Computed values

crystal	symmetry	case	functional	remark	result	experiment
Mg2FeNb2O8	C2/c, No. 15	-	r2SCAN	-	largest spin moment on one atom 3.660 μB	-
CaMnS3	P63mc	-	LDA	-	largest spin moment on one atom 2.632 μB	-
Na2NiCl4	I41/amd	spins alternating (001) planes	HSE06	-	largest spin moment on one atom 1.603 μB	-
Zr3TiFe8	R3m, No. 160	-	PBE	-	largest spin moment on one atom 1.900 μB	-
Nb3V2N5	C2/m, No. 12	-	HSE06	not the ground state	largest spin moment on one atom 1.616 μB	-
AgMoO3	Pm-3m, No. 221	cell parameters taken from AgNbO3	PBE	-	largest spin moment on one atom 0.230 μB	-
MnGeSb2TeSe4	Cm, No. 8	-	PBE	-	largest spin moment on one atom 4.238 μB	-
CaFeF4	I4/mcm, No. 140	(001)-plane biaxial strain: +2.4%	PBEsol	-	largest spin moment on one atom 3.638 μB; energy relative to the unstrained cell 6.887 meV/atom; mean in-plane stress, positive in tension 2.824 GPa	-
CsRbMnF6	F-43m	-	PBE+U	-	largest spin moment on one atom 2.932 μB	-
As2FeGaO6	R3, No. 146	cell parameters taken from Sb2FeGaO6	revPBE	-	largest spin moment on one atom 3.941 μB	-
VSeTe	-	isolated sheet	HSE03	-	largest spin moment on one atom 1.278 μB	-
Na3MnCPO7	P21/m, No. 11	+0.8% strain applied along the [010] axis	PBEsol	-	largest spin moment on one atom 4.376 μB; energy relative to the unstrained cell 0.145 meV/atom; uniaxial stress, positive in tension 0.650 GPa	-
LiYCo2F8	I422, No. 97	-	PBE+U	-	largest spin moment on one atom 2.800 μB	-
Sb2Sr2CaFe2O8	I4/mmm, No. 139	-	optB88-vdW	-	largest spin moment on one atom 2.321 μB	-
NiBrI	-	isolated sheet	HSE06	-	largest spin moment on one atom 1.510 μB	-
FePb2TaO6	Pmma	-	rSCAN	not the ground state	largest spin moment on one atom 4.141 μB	FePb2TaO6 (alloy, R3m): ordered moment 3.08 μB (for Fe, 10 K, neutron powder diffraction)